Calculated properties

At the r2SCAN+D3(BJ) level, Y2InGaN4 (space group Amm2) shows a volume of 15.6 Å³ per atom.
At the hybrid DFT (HSE06) level, AgAlS2 (space group P3m1) (+1% biaxial strain parallel to (10-10)) shows a volume of 18.6 Å³ per atom. In experiments on unstrained AgAlS2 (P3m1), the volume is 18.14 Å³/atom (diffraction).
According to DFT-PBEsol, Pb2CdSnSe4 (space group R-3m) has a lowest optical phonon at the zone centre (negative if imaginary) of 41.43 cm⁻¹.
At the DFT-PBEsol level, Ag2GeS3 (space group Cmc2_1) shows a volume of 21.6 Å³ per atom. Measurements on it find a volume of 22.06 Å³/atom (diffraction).
According to r2SCAN+D3(BJ), As2Se3 (space group P-3m1) (+1.6% biaxial strain parallel to (0001)) has an energy relative to the unstrained cell of 4.698 meV/atom and a mean in-plane stress, positive in tension of 1.974 GPa.
According to r2SCAN+SOC, IrNi (space group P4/mmm) has a theoretical band gap of 0.00 eV.
According to r2SCAN+D3(BJ), hexagonal Sb2Te (space group P-3m1) (-1.6% uniaxial strain along [1-100]) has a mean transverse strain of 0.616 %.
At the r2SCAN+D3(BJ)-ATM level, BaCaLaNbO6 (space group Cm) shows a highest zone-centre vibration of the computed cell of 758.2 cm⁻¹.
At the AM05 level, Ti3W3Si4 (space group Amm2) shows a theoretical band gap of 0.00 eV.
According to DFT (r2SCAN), CdSn2As2 (space group R-3m) has a lowest optical phonon at the zone centre (negative if imaginary) of 61.76 cm⁻¹.
At the DFT (r2SCAN) level, BaCo2Ge2 (space group I4/mmm) (in the CaCo2Ge2 lattice) shows a density of states within about 0.2 eV of the Fermi level of 0.491 states/eV per atom.
At the BLYP level, CaPtLi2 (space group P4/mmm) shows a volume of 20.0 Å³ per atom.